## RhLa [No. 194]
GGA-PBEsol results
volume: 24 Å³ per atom

## schafarzikite-type ZnSb$_2$O$_4$
r2SCAN meta-GGA results
volume: 16 Å³ per atom
lab value: volume 15.28 Å³/atom (diffraction)

## Al$_4$Pt$_4$H [No. 146], spin-unpolarized
r2SCAN meta-GGA results
volume: 13 Å³ per atom

## AlNaCs$_2$Cl$_6$ [No. 225]
r2SCAN+rVV10 results
volume: 26 Å³ per atom

## Al$_2$GeTe$_4$ [No. 166]
r2SCAN+rVV10 results
volume: 31 Å³ per atom

## La$_2$GeI$_2$ [No. 164]
r2SCAN+rVV10 results
volume: 38 Å³ per atom
lab value: volume 37.29 Å³/atom (diffraction)

## ZnMo$_4$B$_4$ [No. 115]
r2SCAN+rVV10 results
volume: 11 Å³ per atom

## ZrSeS [No. 10]
r2SCAN+rVV10 results
volume: 24 Å³ per atom

## α-Ni$_2$ThP$_2$
r2SCAN meta-GGA results
volume: 16 Å³ per atom

## Zr$_2$CsP$_3$ [No. 164]
r2SCAN+rVV10 results
volume: 24 Å³ per atom

## Ca2MgH6 [Fm-3m]
r2SCAN meta-GGA results
volume: 11 Å³ per atom

## NaTeF$_5$ [No. 8]
GGA-PBEsol results
volume: 16 Å³ per atom
lab value: NaTeF5 (Pnma): volume 15.44 Å³/atom (diffraction)

## BaNa$_4$O$_3$ [No. 12]
r2SCAN meta-GGA results
volume: 16 Å³ per atom

## rock-salt MgSe
r2SCAN meta-GGA results
volume: 20 Å³ per atom

## Tl8Sm7InSe16 [R-3m]
r2SCAN+rVV10 results
volume: 29 Å³ per atom

## LiSi$_{11}$BO$_{24}$ [No. 1]
r2SCAN meta-GGA results
volume: 21 Å³ per atom

## Rh$_2$KB$_2$H [No. 123]
r2SCAN meta-GGA results
volume: 15 Å³ per atom

## ThSnBr6 [P-31c]
r2SCAN+rVV10 results
volume: 35 Å³ per atom

## BiCaBa [No. 139]
GGA-PBE results
volume: 40 Å³ per atom

## BaNi2Ge2 [I4/mmm]
GGA-PBE results
volume: 21 Å³ per atom

## PdLaSb [No. 186]
GGA-PBEsol results
volume: 24 Å³ per atom

## CdCsBr$_3$ [No. 194]
HSE06+D3 results
volume: 33 Å³ per atom
lab value: CdCsBr3 (P63mc): volume 34.87 Å³/atom (293 K, diffraction)

## HgSr$_2$Br$_6$ [No. 148]
rev-vdW-DF2 results
volume: 34 Å³ per atom

## Zn$_3$PbLi$_2$Cl$_{12}$ [No. 162]
rev-vdW-DF2 results
volume: 22 Å³ per atom

## NiCaSi$_2$ [No. 63]
r2SCAN meta-GGA results
volume: 17 Å³ per atom

## Pd$_2$Y$_2$Sm [No. 148]
r2SCAN meta-GGA results
volume: 25 Å³ per atom

## In$_3$YTe$_4$ [No. 221]
r2SCAN+rVV10 results
volume: 31 Å³ per atom

## CdGe$_2$I$_6$ [No. 162]
r2SCAN+D4 results
volume: 36 Å³ per atom

## WMo2O9 [P21/m]
r2SCAN+rVV10 results
volume: 12 Å³ per atom

## LuTeCl [C2/m]
vdW-DF-cx results
volume: 31 Å³ per atom

## Sn$_3$CuRu$_2$Zr$_3$ [No. 189]
r2SCAN meta-GGA results
volume: 19 Å³ per atom

## Rh$_6$Ge$_4$Bi [No. 187]
GGA-PBE results
volume: 16 Å³ per atom